Within DFT-PBEsol, the hafnium tungsten nitride Hf2WN3 [Immm] is found to have a lowest zone-center optical phonon frequency (negative if imaginary) of -81.08 cm-1.
Within AM05, Pb3SnTe4 [C2/m] (remark: doubtful) is found to have an effective mass of electrons of 0.12 mₑ.
Lu2S2Te [Immm] was studied in revTPSS, where its effective mass of electrons equals 0.32 mₑ.
MnNb2Rh3 intermetallic [P4/mmm] was studied in DFT-PBEsol (remark: not the ground state), where its formation enthalpy equals -0.3 eV/atom.
Ti2C [Cmcm] was studied in OFR2 (remark: doubtful: it includes the strain energy of another functional's geometry), where its formation enthalpy equals -0.7 eV/atom.
TiIrZnCu intermetallic [F-43m] was studied in PET-OMAD-S (machine-learned potential), where its cell volume per atom equals 14 Å3/atom.
the hafnium telluride HfTe2 [P63mc] (-1% biaxial strain in the (0001) plane) was studied in r²SCAN+rVV10, where its unit cell dimension a equals 3.932 Å, its unit-cell edge length c equals 13.83 Å, its volumetric mass density equals 7.777 g/cm^3, its average nearest-neighbor distance equals 2.874 Å, its shortest Hf–neighbor distance in the first coordination shell equals 2.872 Å and its longest Hf bond length in the first coordination shell equals 2.878 Å.
Al5P3NSb [R3m] was studied in DFT (LDA), where its electronic DOS in a window of about ±0.2 eV centered on the Fermi energy equals 0.091 states/eV per atom.
Within DFT-r2SCAN, SnSiGe2 [R3m] is found to have an electronic DOS in a window of about ±0.2 eV centered on the Fermi energy of 0.021 states/eV per atom.
MgZr2Ti [P4/mmm] was studied in MACE-MPA-0 (machine-learned potential), where its Hill shear modulus equals 34.70 GPa, its Hill-averaged Young's modulus equals 90.35 GPa, its elastic tensor component C11 equals 147.8 GPa, its elastic tensor component C12 equals 21.43 GPa, its elastic tensor component C13 equals 61.50 GPa and its elastic tensor component C33 equals 99.55 GPa.
CdPdNiIn intermetallic [F-43m] was studied in HSEsol, where its cell volume per atom equals 16 Å3/atom.
Ta3Au intermetallic [P4/mmm] was studied in DFT-HSE06, where its theoretical band gap Eg equals 0.0 eV. In the lab, Ta3Au (A15, Pm-3n) shows a band gap of 0 eV (a metal, no gap).
PMCA Cu2ZnSnS4 was studied in DFT-PBEsol (remark: without LO-TO splitting), where its top zone-centre optical mode equals 320 cm-1. Experiment gives Cu2ZnSnS4 (I-4) a highest zone-centre phonon of 352 cm⁻¹ (single crystal, polarised Raman scattering).
the strontium magnesium zinc silicide SrMgZnSi2 [I-4m2] (on the lattice of SrAgZnSi2) was studied in DFT-PBEsol, where its electronic DOS in a window of about ±0.2 eV centered on the Fermi energy equals 0.254 states/eV per atom, its Drude ħω_p (rms average over x, y and z) equals 3.128 eV, its basal-plane Drude plasma energy ħω_p equals 3.219 eV, its free-carrier plasma energy in the c direction equals 2.937 eV, its ρ0λ averaged over transport directions equals 29.80 10⁻¹⁶ Ω m² and its basal-plane ρλ equals 28.84 10⁻¹⁶ Ω m².
CuCNSe [P63mc] was studied in DFT-r2SCAN (remark: without LO-TO splitting), where its top zone-centre optical mode equals 2223 cm-1.
TaFe2Ni intermetallic [P4/mmm] (at 2.5 GPa) was studied in AM05, where its electronic DOS in a window of about ±0.2 eV centered on the Fermi energy equals 0.855 states/eV per atom, its Fermi-surface average of vF equals 2.963 10⁵ m/s, its near-EF spin polarization equals -39.83 % and its largest single-site spin moment (m_max) equals 1.431 μ_B.
Hf5Ni intermetallic [P4/mmm] (on the lattice of Hf5Pd) was studied in PBEsol+SOC, where its theoretical band gap Eg equals 0.0 eV.
Ta2Ti2CN [P-3m1] was studied in DFT (LDA), where its electronic DOS in a window of about ±0.2 eV centered on the Fermi energy equals 0.728 states/eV per atom.
SrCa2Sb2 [P-3m1] was studied in PET-OMat-S+D3(BJ) (machine-learned potential), where its lowest zone-center optical phonon frequency (negative if imaginary) equals 75.42 cm-1, its orientation-averaged phonon thermal conductivity at 300 K equals 2.847 W m⁻¹ K⁻¹, its κ_lat ⊥ c at 300 K equals 2.685 W m⁻¹ K⁻¹, its lattice contribution to the c-axis thermal conductivity at 300 K equals 3.170 W m⁻¹ K⁻¹ and its isotopically pure lattice thermal conductivity κ_pure at 300 K, averaged over x, y and z equals 2.862 W m⁻¹ K⁻¹.
Within PET-MAD-S 1.6 (machine-learned potential), Ba4Cd2BiAsSb2 [Pm] is found to have a lowest zone-center optical phonon frequency (negative if imaginary) of 43.14 cm-1.
Within DFT-PBEsol, BeSnPAs [I212121] is found to have a formation enthalpy of -0.2 eV/atom.
the strontium silver gold oxide Sr2AgAuO4 [C2/m] was studied in DFT-HSE06, where its theoretical band gap Eg equals 1.6 eV.
the sodium thorium arsenide Na2ThAs2 [P-3m1] (+1.2% biaxial strain in the (11-20) plane) was studied in r²SCAN+SOC, where its theoretical minimum direct band gap equals 1.810 eV.
Within MACE-MPA-0 (machine-learned potential), Ti4WCu3 intermetallic [P4/mmm] is found to have a formation enthalpy of -0.1 eV/atom.